TiSi3C4 (space group P-4m2) by r2SCAN → calculated band gap 1.4 eV
CaZn2Sb2 (space group P-3m1), -0.5% biaxial strain in the (0001) plane by optB86b-vdW → calculated band gap 0.0 eV [lab value: unstrained CaZn2Sb2 (P-3m1): band gap = 0.26 eV (polycrystal, thermal gap from the Seebeck maximum)]
zinc-blende ZnS (space group F4̄3m), [110] axis strained uniaxially by +1% by PBEsol → calculated band gap 2.0 eV [lab value: ZnS (sphalerite, F-43m): band gap = 3.8 eV (p-type)]
zinc-blende Si₀.₅Ge₀.₅, under biaxial strain of -0.5% in the (001) plane by GW (G₀W₀@PBE) → calculated band gap 1.0 eV [lab value: Si0.5Ge0.5 (alloy, amorphous): optical gap = 1.43 eV (film, hydrogenated a-Si,Ge:H, about 50 at.% Ge, magnetron sputtered, Tauc plot)]
cassiterite (tin dioxide) by PBEsol+D3(BJ) → calculated band gap 0.4 eV [lab value: band gap = 3.6 eV (n-type)]
GaAl₂BN₄ (space group I4̄2m), biaxially strained by +1.6% in the (100) plane, cell otherwise fixed by HSE06@PBE → calculated band gap 4.3 eV
Ni₃PdIn₂ (space group P6̄m2) by optB86b-vdW → calculated band gap 0.0 eV
alpha-lithium aluminate, under an applied pressure of 3 GPa by HSE06@PBE → calculated band gap 8.5 eV
rock-salt magnesium sulfide (space group Fm3̄m), uniaxially strained by +3% along [001], zero transverse strain by HSE06@PBE → calculated band gap 3.7 eV
zinc-blende ZnSe by HSE06@PBE → calculated band gap 2.3 eV [lab value: band gap = 2.69 eV]
Mg₂Cd (space group Cmcm) by PBEsol → calculated band gap 0.0 eV
SrGe₂ (strontium digermanide) (space group P6/mmm) by PBE → calculated band gap 0.0 eV
B1 niobium carbide, under biaxial strain of -0.8% in the (001) plane by revPBE → calculated band gap 0.0 eV [lab value: unstrained NbC (NaCl type, Fm-3m): band gap = 0 eV (a metal, no gap)]
cubic cadmium telluride, [111] axis strained uniaxially by -2% by GW (G₀W₀@PBE) → calculated band gap 1.3 eV [lab value: unstrained CdTe (F-43m): band gap = 1.44 eV]
face-centered tetragonal indium, biaxially strained by +1.5% in the (110) plane, cell otherwise fixed by PBE+D4 → calculated band gap 0.0 eV [lab value: unstrained In (I4/mmm): band gap = 0 eV (a metal, no gap)]
YNiSb (space group F-43m), +3% uniaxial strain along [001], other dimensions held by r2SCAN → calculated band gap 0.3 eV